DFT results

Q: What does PET-OMat-S (machine-learned potential) give for hexagonal Ga1 N4 Sc3 (P-6m2)?
A: The cell volume per atom is 13.1 Å3/atom.

Q: What does PBE+D3 give for CuAu-ordered GaAlAs2 (P-4m2)?
A: The cell volume per atom is 23.4 Å3/atom.

Measurements on Pt (Fm-3m) at ambient pressure find a volume of 15.09 Å³/atom (diffraction).
Task: estimate the rev-vdW-DF2 result for cubic Pt (Fm-3m) (under 4 GPa pressure).
Answer: cell volume per atom 15.3 Å3/atom

Q: What does MACE-MPA-0 (machine-learned potential) give for Pd4GeSi (C2/m)?
A: The cell volume per atom is 15.2 Å3/atom.

Q: What does MACE-MPA-0 (machine-learned potential) give for tetragonal C1 Hf1 N2 Nb2 (I4mm)?
A: The cell volume per atom is 11.4 Å3/atom.

Q: What does GGA-PBEsol give for trigonal Al1 B1 N2 (P3m1)?
A: The cell volume per atom is 8.2 Å3/atom.

Task: estimate the MACE-MPA-0 (machine-learned potential) result for orthorhombic As1 Bi1 K4 O5 (Amm2).
Answer: cell volume per atom 22.5 Å3/atom

Q: What does GGA-PBE give for BaAl2ZrO6 (P4/mmm)?
A: The cell volume per atom is 10.8 Å3/atom.